Computed values

When MoSeTe in P-6m2 ((0001) biaxial strain, ε = +3.6%) is calculated with GW (G0W0@LDA) (remark: doubtful: the step to a band edge, which was taken from another method's bands, may not hold here), the calculated band gap is 0.17 eV.
We ran rev-vdW-DF2 on GeMo2SnTe6 in R3 ((0001) biaxial strain, ε = -1.5%) and found that its calculated band gap is 0.00 eV.
We ran PBE on Ti2NbMoAl12 in P4/mmm and found that its calculated band gap is 0.00 eV.
When MnSbS2Br in C2/m (ferromagnetic configuration) is calculated with r2SCAN, the calculated band gap is 1.17 eV.
We ran PBE0@PBE on SrAl2ZrO6 in Imm2 (pressure: 3 GPa) and found that its calculated band gap is 6.19 eV.
When unstrained AlAs (cubic, F-43m) is measured, the band gap is 2.16 eV (indirect). We ran PBE on wurtzite AlAs in P63mc (using the GaAs cell parameters) and found that its calculated band gap is 1.71 eV.
We ran PW91 on BaTiPCl in R3m and found that its calculated band gap is 0.00 eV.
We ran PBEsol on a sheet of WMoSe4 (remark: doubtful: the gap is so narrow that the bands may be crossed or inverted) and found that its calculated band gap is 0.02 eV.
We ran rSCAN on In4AsSb3 in P3m1 (using the Ga4AsSb3 cell parameters) and found that its calculated band gap is 0.00 eV.
We ran AM05 on HfZr3CN3 in Amm2 (-1.2% strain applied along the [001] axis) and found that its calculated band gap is 0.00 eV.
We ran HSEsol on In4PN3 in P-43m and found that its calculated band gap is 0.00 eV.
When HfSn3S2Se6 in P3m1 ((0001) biaxial strain, ε = +0.8%) is calculated with HSE06@PBE, the calculated band gap is 1.21 eV.
When Hf3NbO8 in Cmmm is calculated with SCAN, the calculated band gap is 0.00 eV.
As measured, unstrained PbI2 (hexagonal, P-3m1) has a band gap of 2.32 eV (298 K). When 2H-PbI2 ((0001) biaxial strain, ε∥ = -2.25%, ε⊥ = 0) is calculated with r2SCAN+D3(BJ), the calculated band gap is 2.61 eV.
When CsGaOSe in Pmm2 is calculated with LDA, the calculated band gap is 0.00 eV.
We ran GW (G0W0@PBE) on InGaPAs in P3m1 (-3% strain applied along the [0001] axis) and found that its calculated band gap is 0.58 eV.
When a sheet of Sn2Ge2P2IBr (+1.5% biaxial strain in its plane) is calculated with PW91, the calculated band gap is 1.03 eV.
We ran PBE on a 2D slab of Bi2Te3 (ε_biax = +2% in plane) and found that its calculated band gap is 0.76 eV.
We ran HSE06@PBE on PbSnAs2 in R3m (remark: doubtful: the step to a band edge, which was taken from another method's bands, may not hold here) and found that its calculated band gap is 0.64 eV.
Measurements on BaTiO3 (Pm-3m) find a band gap of 3.41 eV (thermal gap from high-temperature equilibrium conductivity (above 600 C), conductivity minimum vs PO2). We ran PBE on cubic BaTiO3 in Pm-3m and found that its calculated band gap is 1.65 eV.
We ran r2SCAN on NaLiNb2O6 in R3 (+3% strain along [0001], no Poisson relaxation) and found that its calculated band gap is 3.67 eV.
We ran PBEsol on OsSnO in Pmn21 and found that its calculated band gap is 0.15 eV.
Experiment gives unstrained AlN (2H, P63mc) a band gap of 6.05 eV (direct). When w-AlN ((0001) biaxial strain, ε = +1%) is calculated with HSE06@PBE, the calculated band gap is 5.32 eV.
We ran PBEsol on Ga2AlAs3 in Cm and found that its calculated band gap is 0.74 eV.
Experimentally, Al0.5Ga1.5O3 (alloy, monoclinic beta, C2/m) has a band gap of 5.15 eV (film, XPS energy loss onset). When Ga3AlO6 in R3 is calculated with SCAN, the calculated band gap is 3.60 eV.
We ran PBE on PdNiSi2 in P21/m ((001) biaxial strain, ε = -1%) and found that its calculated band gap is 0.00 eV.
When HfTaN2 in P-6m2 (+0.5% strain applied along the [0001] axis) is calculated with PBE, the calculated band gap is 0.00 eV.
In experiments on unstrained MgZn2 (P63/mmc), the band gap is 0 eV (metallic, no gap). We ran PBEsol on C15 MgZn2 in Fd-3m (-1% biaxial strain in the (001) plane) and found that its calculated band gap is 0.00 eV.
When BaSrTiHfO6 in I-4 ((110) biaxial strain, ε = +2%) is calculated with HSE06, the calculated band gap is 4.00 eV.
When W2Re2SeTe7 in P3m1 is calculated with rVV10, the calculated band gap is 0.00 eV.
We ran PBEsol on CuAu-ordered AlGaAs2 in P-4m2 and found that its calculated band gap is 1.10 eV.
When LuScTe2 in R-3m is calculated with PBEsol, the calculated band gap is 0.00 eV.